DFT results

ordered PbS0.5Se0.5 (R-3m, No. 166) | DFT (PBEsol) | second-order elastic constant C33 81.20 GPa | second-order elastic constant C44 49.30 GPa | ν_VRH 0.267 | polycrystalline longitudinal sound velocity 3.497 km s⁻¹ | polycrystalline shear wave velocity 1.973 km s⁻¹ | Debye temperature from elastic constants 217.7 K
wurtzite AlN (P63mc), +1.6% biaxial strain in the (10-10) plane | DFT (PBEsol) | cell volume per atom 11 Å^3/atom [measured: unstrained AlN (P63mc): volume 10.43 Å³/atom (diffraction)]
LaMnCrIr2As12 (P-1, No. 2) | DFT (PBE) | magnetization M 0.1 μB/atom
Lu2InGaO6 (P-6m2) | DFT (PBE) (remark: without LO-TO splitting) | highest-frequency Γ mode without LO–TO splitting 660 cm^-1
Li2Fe3TeO8 (P63mc), +4.5% biaxial strain in the (0001) plane, other dimensions held | DFT (PBEsol) | magnetization M 1.0 μB/atom
ReSTe (P-6m2, No. 187) | DFT (PBE) | N(E) within ~0.2 eV of EF 0.798 states/eV per atom | spin polarization ratio near the Fermi energy 7.47 % | largest on-site spin moment 0.368 μB
La2FeTiO6 (Fm-3m, No. 225) | DFT (PBE) (remark: doubtful: it includes the strain energy of another functional's geometry) | formation energy -2.8 eV/atom
HfTiO2S2 (Cmmm) | MACE-MPA-0 (machine-learned potential) | frequency of the lowest Γ-point optical mode (negative values denote imaginary frequencies) -237.3 cm^-1
Sr2HfTiO6 (Pmm2, No. 25) | DFT (PBEsol) | formation energy -3.3 eV/atom
ordered MoTe1.75S0.25 (Cm, No. 8), -1.5% biaxial strain parallel to (001) | rev-vdW-DF2 | cell volume per atom 24 Å^3/atom
Mg4SSe2Te (Amm2, No. 38) | DFT (LDA) | me* 0.20 m₀
CdZn2Te3 (C2221) | PET-OMAD-S+D3(BJ) (machine-learned potential) | polycrystalline shear modulus in the Voigt-Reuss-Hill approximation 20.26 GPa | Young's modulus E in the Hill approximation 53.73 GPa | ν_VRH 0.326 | polycrystalline longitudinal sound velocity 3.614 km s⁻¹ | polycrystalline shear wave velocity 1.837 km s⁻¹ | Debye temperature from elastic constants 199.8 K